Computed values

Crystal  Space group  System  Method  Remark  Result  experiment
ordered W₀.₅Mo₀.₅N  P3m1  neutral W vacancy (V_{W}) (site 1 of 2), 32-atom supercell  revTPSS  -  density of states within about 0.4 eV of the Fermi level 0.363 states/eV per atom  -
ordered Si₁.₅Ge₀.₅C(100) surface  C2  15.2 Å thin film  PW91  doubtful: it includes the strain energy of another functional's geometry  surface energy 0.88 J/m²  -
Al2AsP  P3m1  (11-20) surface, 5.9 Å film  DFT-PBE  -  electron affinity 4.46 eV  -
3R-tungsten(IV) sulfide  R3m  freestanding sheet, 1-layer slab  vdW-DF-cx  -  calculated smallest direct gap 1.949 eV  bulk WS2 (3R, R3m): smallest direct gap 2.06 eV (77 K, A exciton transition energy, exciton binding not added)
Na2Ta4O11  R-3c  Li substituting for Na, 1 in 4  DFT-PBEsol  -  calculated widest gap near the Fermi level 3.503 eV; calculated gap between filled and empty levels 3.503 eV  undoped Na2Ta4O11 (R-3c): band gap 4.1 eV (powder, UV-vis diffuse reflectance)
CdHg3Te4  Pm-3m  -  DFT (LDA)  -  volume 26.4 Å³ per atom  -
Ba1 O4 Sr1 Ti1  I4mm  neutral Ba vacancy (V_{Ba}), 35-atom supercell  LDA+U  -  calculated widest gap near the Fermi level 2.346 eV; calculated gap between filled and empty levels 0.000 eV  -
GaP (gallium monophosphide)  -  (110) surface plane, 3.8 Å thin film  RPBE  doubtful: it includes the strain energy of another functional's geometry  surface energy 0.50 J/m²  surface energy 1.9 J/m² (zinc-blende, (110) face)